DFT results

The (100) surface of Mg3Rh2Zn4 [C2/m, #12] (4.2 Å film) was studied in r2SCAN+SOC, where its electronic DOS in a window of about ±0.2 eV centered on the Fermi energy equals 0.504 states/eV per atom.
A neutral missing platinum atom (V_Pt) (site 2 of 3) in La2Pt4GeSi3 [P-4m2, #115] (30-atom cell) was studied in r²SCAN, where its average outward breathing displacement of the defect's nearest neighbours equals 0.078 Å and its greatest distance moved by any host atom equals 0.197 Å.
The (110) surface of RuSbP [Pmn21] (10.6 Å film) was studied in HSE06 (remark: doubtful: the run may have ended in a false, metastable or unconverged electronic or spin state), where its calculated band-gap energy equals 0.00 eV.
Within PBEsol, V3W3Ge2 [R32] is found to have a bulk elastic modulus of 246 GPa.
Within HSE06, Cl substituting for Se (site 4 of 5) in Sn4Ge4S3Se5 [Pm] (1 in 10) (remark: doubtful: it includes the strain energy of another functional's geometry) is found to have a substitutional energy of 0.43 eV.
Within r²SCAN, indium substituting for germanium (In_Ge) (site 7 of 9) in Sn2Ge9Si [P3m1, #156] (1 in 36) is found to have an a-axis lattice constant of 4.116 Å, a cell parameter along the c axis of 20.21 Å, a mean distance between the dopant and its 4 nearest neighbours of 2.579 Å and a volume change per atom of 0.501 %.
Within LDA, the (100) surface of MoCr4 [I4/m] (6.5 Å film) is found to have an electronic DOS in a window of about ±0.2 eV centered on the Fermi energy of 1.305 states/eV per atom.
Within r²SCAN, the (001) surface of YGaF6 [Fm-3m, #225] (8.1 Å film) is found to have a conduction band minimum below the vacuum level of 3.19 eV.
Within HSE06, the (001) surface of NbRh [Pmma, #51] (14.4 Å film) (remark: doubtful: it includes the strain energy of another functional's geometry) is found to have a surface energy per unit area of 2.51 J/m².
As measured, undoped MgO (rock salt, Fm-3m) has a band gap of 7.83 eV. Arsenic substituting for oxygen (As_O) (site 2 of 3) in magnesium oxide (MgO) [Ibam, #72] (1 in 24) was studied in r²SCAN, where its calculated maximum gap around the Fermi energy equals 1.368 eV and its calculated HOMO-LUMO gap equals 0.875 eV.
Within PBEsol, PtNiPb2O6 [R3, #146] (remark: not the ground state) is found to have an electronic DOS in a window of about ±0.4 eV centered on the Fermi energy of 0.472 states/eV per atom, a spin polarisation in the vicinity of the Fermi level of -5.79 % and a largest on-site spin moment of 1.190 μB.
RbScHgF6 [P312, #149] was studied in PBE0, where its calculated maximum gap around the Fermi energy equals 6.138 eV and its calculated HOMO-LUMO gap equals 6.138 eV.